Simulation summary

Ag₂NaCl₃ (I4/mmm, tetragonal) by PBEsol => lowest optical-branch frequency at the BZ center (negative for an imaginary mode) 31.40 cm^-1
Zr3Sb (Pm-3m) by LDA => electronic DOS in a window of about ±0.2 eV centered on the Fermi energy 1.369 states/eV per atom, average vF 3.305 10⁵ m/s
SbScS₂Te (Cm, monoclinic) by rVV10 => cell volume per atom 26.6 A^3/atom
ordered KAuSe₀.₅S₁.₅ (Amm2, orthorhombic) by SevenNet-0 (machine-learned potential) => cell volume per atom 26.7 A^3/atom
Si₃C (P3m1, trigonal) by PBEsol => cell volume per atom 14.5 A^3/atom
SrY2P (R-3m) by TPSS => electronic DOS in a window of about ±0.2 eV centered on the Fermi energy 1.052 states/eV per atom, average vF 2.320 10⁵ m/s
Si (Ia-3) by PBEsol => cell volume per atom 18.0 A^3/atom [experiment: volume = 18.26 Å³/atom (diffraction)]
4H-germanium, input structure in space group P63/mmc by GFN1-xTB (tight binding) => cell volume per atom 24.4 A^3/atom [experiment: Ge (Fd-3m): volume = 22.63 Å³/atom (298 K, diffraction)]